* Ba2SnIn [Cm], -1.5% uniaxial strain along [100]: PBEsol (remark: doubtful: it relaxed to a cell whose proportions differ from the given one's by over 8%) theoretical VBM–CBM gap 0.0 eV
* Ge2H12B2N2 [No. 14], at 3 gigapascals: LC-ωPBE theoretical VBM–CBM gap 9.7 eV
* Mn2CrB6 [P6/mmm]: rSCAN theoretical VBM–CBM gap 0.0 eV
* Hf8Co4As3P [Cm]: PBEsol+DMFT theoretical VBM–CBM gap 0.0 eV
* Hf3Ge2 [No. 127], at 2.5 gigapascals: MS-PBEl theoretical VBM–CBM gap 0.0 eV; vs observed: Hf3Ge2 (P4/mbm) at ambient pressure: band gap = 0 eV (metallic, no gap)
* D019 MoCo3 [No. 194], -0.5% equibiaxial strain in (0001): PBEsol+DMFT theoretical VBM–CBM gap 0.0 eV
* VWMoSe6 [No. 156]: PBEsol+DMFT theoretical VBM–CBM gap 0.0 eV
* Mg2Cd2SSe2Te [No. 38]: B1WC theoretical VBM–CBM gap 1.9 eV
* chalcostibite copper antimony disulfide, under uniaxial strain of -3.6% in the [010] direction, other dimensions fixed: r²SCAN theoretical VBM–CBM gap 0.9 eV; vs observed: CuSbS2 (Pnma): band gap = 1.5 eV (direct, p-type)
* SrCuSn [No. 194]: LDA theoretical VBM–CBM gap 0.0 eV
* Ag2Al2STe3 [No. 1]: LDA theoretical VBM–CBM gap 1.2 eV
* Bi2InS4I [C2/m], +3% biaxial strain in the (001) plane, other dimensions held: PBEsol theoretical VBM–CBM gap 1.3 eV
* Ca2PbCl6 [No. 162], +0.75% equibiaxial strain in (0001): rev-vdW-DF2 theoretical VBM–CBM gap 3.9 eV
* Rh3NiAl6 [No. 38], at 4 gigapascals: HSE06 theoretical VBM–CBM gap 0.0 eV
* Ta2Ir [I4/mmm]: vdW-DF-C09 theoretical VBM–CBM gap 0.0 eV
* D019 WIr3, -0.8% equibiaxial strain in (11-20): r²SCAN theoretical VBM–CBM gap 0.0 eV